DFT results

- MgLaNiSi2 (I-4m2): LDA mean density of states in a window of roughly ±0.2 eV centred on EF 0.286 states/eV per atom
- Mg4Zn3O7 (I4/mmm), biaxially strained by -3% in the (001) plane: HSE06 calculated lowest direct band-gap energy E_dir 4.632 eV
- Mg2LaYSc2Pt4 (C222): AM05 (remark: doubtful: it includes the strain energy of another functional's geometry) E_f -0.87 eV atom⁻¹
- Au2HgSiSSe3 (Cm): WC (remark: doubtful: it includes the strain energy of another functional's geometry) E_f -0.13 eV atom⁻¹
- CClN (Pmmn): QSGW calculated E_gap 10.32 eV
- Ca2Mg3Pd2 (C2/m), +2% biaxial strain in the (001) plane: r2SCAN longest Ca bond length in the first coordination shell 3.772 Å, (001) out-of-plane strain -1.915 %
- Si4GeSn3 (P2): r2SCAN lowest ω_opt(Γ) (< 0 if imaginary) 59.85 cm-1
- BaPtIrGe2 (I-4m2): HSE03+SOC mean density of states in a window of roughly ±0.2 eV centred on EF 0.346 states/eV per atom
- Zr2AlN (R-3m): PBEsol+SOC mean density of states in a window of roughly ±0.2 eV centred on EF 0.373 states/eV per atom
- Mg3GeO (Pm-3m): SevenNet-0 (machine-learned potential) isotropic shear modulus μ (Hill approximation) 53.21 GPa, VRH Young's modulus 128.8 GPa, second-order elastic constant C11 156.2 GPa, second-order elastic constant C12 32.86 GPa, second-order elastic constant C44 48.22 GPa, Poisson's ratio from the Hill-averaged bulk and shear moduli 0.210
- K3NaSe2 (P-4m2): PBEsol K0 19 GPa
- Hf2Ge (I4/mcm): optB88-vdW V/N 19.6 Å3/atom
- RbMgBi (P4/nmm), biaxially strained by -2.25% in the (110) plane: PBEsol lowest ω_opt(Γ) (< 0 if imaginary) 51.44 cm-1
- Be4SO3 (Amm2), biaxially strained by +2% in the (001) plane: r2SCAN longest Be bond length in the first coordination shell 1.819 Å, (001) out-of-plane strain -1.057 %
- titania-B: r2SCAN E_f -3.37 eV atom⁻¹ [experimental value: TiO2 (phase not stated): formation enthalpy -944 kJ/mol (298 K)]
- Be3CdZn3Te7 (R3m): PBEsol lowest ω_opt(Γ) (< 0 if imaginary) 23.20 cm-1, average ε∞ 8.372, directionally averaged lattice thermal conductivity κL at 300 K 8.022 W/mK, phonon thermal conductivity perpendicular to the c-axis at 300 K 9.471 W/mK, lattice thermal conductivity κL along c at 300 K 5.123 W/mK, directionally averaged lattice thermal conductivity at 300 K without isotope scattering 8.487 W/mK
- ZrMo2SiC4 (P3m1), biaxially strained by +1% in the (10-10) plane: PBEsol V/N 12.8 Å3/atom
- KGaSiS4 (I-4): LDA V/N 23.2 Å3/atom
- YAuP2 (I-4m2): r2SCAN mean density of states in a window of roughly ±0.2 eV centred on EF 0.250 states/eV per atom, ⟨vF⟩ 5.058 10⁵ m/s, Drude plasma energy ħω_p averaged over directions 3.202 eV, in-plane Drude plasma frequency 3.319 eV, intraband plasma frequency ωp (E ∥ c) 2.953 eV, orientationally averaged ρλ figure of merit 31.93 10⁻¹⁶ Ω m²
- AgBiF4 (I41/amd): PBEsol+D3 directionally averaged hole effective mass (harmonic mean) 5.896 mₑ, isotropic shear modulus μ (Hill approximation) 24.08 GPa, VRH Young's modulus 66.36 GPa, second-order elastic constant C11 122.0 GPa, second-order elastic constant C12 74.54 GPa
- V3Au2 (I4/mmm): PBEsol V/N 14.5 Å3/atom
- Eu2Rh4AsP3 (Amm2): HSEsol calculated E_gap 0.00 eV
- ZnCrF6 (R-3): r2SCAN+rVV10 E_f -2.72 eV atom⁻¹
- La2Rh (P-3m1): PET-OMat-S (machine-learned potential) (remark: without LO-TO splitting) top zone-centre optical mode 132 cm-1
- CuPt4 (I4/m), biaxially strained by +1.6% in the (001) plane: r2SCAN mean density of states in a window of roughly ±0.2 eV centred on EF 1.111 states/eV per atom, strain-induced change in total energy 3.311 meV atom⁻¹, mean in-plane normal stress in the tension-positive convention 2.272 GPa
- stannite CuMn2InSe4, (001)-plane biaxial strain: -2.25%, cell clamped out of plane: HSE06 lowest ω_opt(Γ) (< 0 if imaginary) 53.22 cm-1
- Cs2SeN2 (R-3m): WC V/N 29.7 Å3/atom
- Fe4AlGa3Ge4 (I4mm): LDA (remark: doubtful: it includes the strain energy of another functional's geometry) E_f -0.26 eV atom⁻¹
- Ti2SiSn (I-4m2), same cell size and shape as Ti2AlSn: r2SCAN resistivity ρ at 300 K 55.9 μΩ-cm
- Sr6SbAs2Br3 (C2/m): r2SCAN average ε∞ 5.242, n_avg (long-wavelength limit, mean over directions) 2.290
- niobium phosphide (Pnma): PBEsol resistivity ρ at 300 K 53.6 μΩ-cm [experimental value: NbP (I41md): resistivity 73 μΩ cm (300 K)]
- Cs2MgH4 (I4/mmm): AM05 calculated lowest direct band-gap energy E_dir 3.213 eV